First-principles data

Experiment gives Na3Sb (P63/mmc) a volume of 29.48 Å³/atom (diffraction). hexagonal Na3Sb was studied in r2SCAN, where its mean atomic volume equals 29 A^3/atom. Within PBE, Cu2CoAl (P-3m1) (+0.75% uniaxial strain along [0001]) is found to have a N(E) within ~0.4 eV of EF of 0.687 states/eV per atom, a maximum local spin moment of 1.716 μ_B, a strain energy of 0.435 meV/atom and a σ_uniaxial (tensile > 0) of 1.631 GPa. Co3Ni4Fe (P2/m, No. 10) was studied in EAM (force field), where its Hill-averaged shear modulus GH equals 69.22 GPa, its Young's modulus (Voigt–Reuss–Hill average) equals 183.0 GPa, its νH equals 0.322, its longitudinal sound speed in the polycrystalline material equals 5.482 km/s, its transverse sound velocity vt of the polycrystalline aggregate equals 2.810 km/s and its Debye temperature derived from elastic moduli equals 420.5 K. Experimentally, unstrained MnC2O6 (C2/c) has a volume of 14.68 Å³/atom (diffraction). MnC2O6 (P2_1/c, No. 14) ((001) in-plane biaxial strain of -2.4%) was studied in r2SCAN+D3(BJ), where its mean atomic volume equals 13 A^3/atom. CaPb2 (P6_3/mmc, No. 194) ((0001) in-plane biaxial strain of -1%) was studied in PET-OMat-S (machine-learned potential), where its strain energy equals 1.887 meV/atom and its average in-plane stress (tensile positive) equals -0.926 GPa. Within HSE06, Pb3SnTi2O9 (P4/mmm) is found to have a computed band gap of 2.9 eV. Within PBE, NaLiSn4O6 (P-3m1, No. 164) is found to have a N(E) within ~0.4 eV of EF of 0.255 states/eV per atom. Within PBEsol, TiWRu2 (P4/mmm, No. 123) ((001) in-plane biaxial strain of -4.5%) is found to have a N(E) within ~0.2 eV of EF of 0.678 states/eV per atom and a ⟨vF⟩ of 5.181 10⁵ m/s. A freestanding sheet of ordered SnS1.25Se0.75 was studied in r2SCAN (remark: doubtful), where its EA equals 5.1 eV. barium monoferrite (BaFe2S4) ((001) in-plane biaxial strain of +1.6%) was studied in PBE (remark: doubtful), where its me* equals 2.97 mₑ. Within SevenNet-0 (machine-learned potential), Hg2Zn6S7Se (P3m1, No. 156) ((11-20) in-plane biaxial strain of +1%) is found to have a strain energy of 1.390 meV/atom and an average in-plane stress (tensile positive) of 0.996 GPa. Within PET-OMat-S (machine-learned potential), Zr3Si3N8 (R3) is found to have a mean atomic volume of 12 A^3/atom. In experiments on MgF2 (P42/mnm), the volume is 10.87 Å³/atom (diffraction). Within rev-vdW-DF2, fluorite MgF2 (Fm-3m) is found to have a mean atomic volume of 10 A^3/atom. Within PBE, CdZn5O6 (P3m1, No. 156) (remark: doubtful: the gap is so narrow that the bands may be inverted) is found to have a me* of 0.08 mₑ. TaNbO5 (Pmc2_1, No. 26) (-1.5% [100] uniaxial strain) was studied in PBEsol, where its mean atomic volume equals 12 A^3/atom. Within GFN1-xTB (tight binding), Ge5C3 (Pmm2, No. 25) (remark: without LO-TO splitting) is found to have a highest optical phonon frequency at Γ of 583 cm^-1.